DFT results

With HSE06, we obtain for the (101) surface of CdSe [P42/mnm] (11.2 Å film) a calculated band gap of 2.2 eV. Experiment gives bulk CdSe (phase not stated) a band gap of 1.7 eV (bulk macrocrystals).

Calculations on an O3 Si1 Zn1(0 1 0) slab [Pnc2] (7.2 Å film) with HSE06 yield a calculated band gap of 4.6 eV.

With HSE06, we obtain for Mg2 Pd1 [I4/mcm] a calculated band gap of 0.0 eV.

Calculations on Mn1 Mo3 V4 [Im-3m] with PBEsol yield a calculated band gap of 0.0 eV.

With HSE06, we obtain for an Ir5 Sc4 Ti1(1 1 0) slab [P4/mmm] (4.4 Å film) a calculated band gap of 0.0 eV.

With HSE06+D3, we obtain for an ultrathin sheet of I2 Se2 Zr1 [C2/m] (2 layers) a calculated band gap of 2.1 eV.

Calculations on a Hf4 Rh3 Ru1(1 0 0) slab [I4/mmm] (11.3 Å film) with r2SCAN+SOC yield a calculated band gap of 0.0 eV.

With HSE06, we obtain for a Cu1 Sb1 Ti1(0 0 1) slab [I4/mmm] (6.7 Å film) a calculated band gap of 0.0 eV.

Calculations on Ag4 Al4 Cd1 In3 Sc4 [Immm] with r2SCAN-L yield a calculated band gap of 0.0 eV.

Calculations on cubic ZnO2 with HSE06 yield a calculated band gap of 4.5 eV. In experiments on ZnO2 (Pa-3), the band gap is 4.6 eV (nanostructure, optical absorption).

With LDA+SOC, we obtain for a (0001)-cut slab of Fe (about 8 Å thick, with In for the outermost Fe) a calculated band gap of 0.0 eV.

With SCAN+rVV10, we obtain for NbSn2PtSe8 [P2/m] a calculated band gap of 0.0 eV.